L12 Mn3Pt (space group Pm-3m), -1.2% uniaxial strain along [110] by mBEEF => cell volume per atom 15.2 Å3/atom [measured: unstrained Mn3Pt (Pm-3m): volume 14.08 Å³/atom (diffraction)]